PBEsol run on MgSiN2 (space group R-3m) finished: calculated density = 3.960 g/cm^3, mean nearest-neighbour (NN) spacing = 1.985 angstrom, cell length a = 2.830 angstrom, c-axis length = 14.58 angstrom, minimum distance from Mg to any other atom = 2.157 angstrom [experiment: a = 2.838, c = 14.558 Å (powder); MgSiN2 (Pna21): density 3.12 g/cm³ (X-ray density, X-ray powder diffraction)]
rSCAN run on YP₂ (space group P6/mmm) finished: volume = 18.6 A^3/atom
PBEsol run on WP (space group P-6m2), +3% biaxial strain in the (0001) plane finished: volume = 14.8 A^3/atom [experiment: unstrained WP (Pnma): volume 14.39 Å³/atom (diffraction)]
r2SCAN run on ordered W₀.₇₅Mo₀.₂₅O₃ (space group P4/mmm), +1.12% shear strain between [100] and [001] finished: mean nearest-neighbour (NN) spacing = 1.901 angstrom, minimum first-shell distance around W = 1.902 angstrom, first-shell W bond distance (max.) = 1.907 angstrom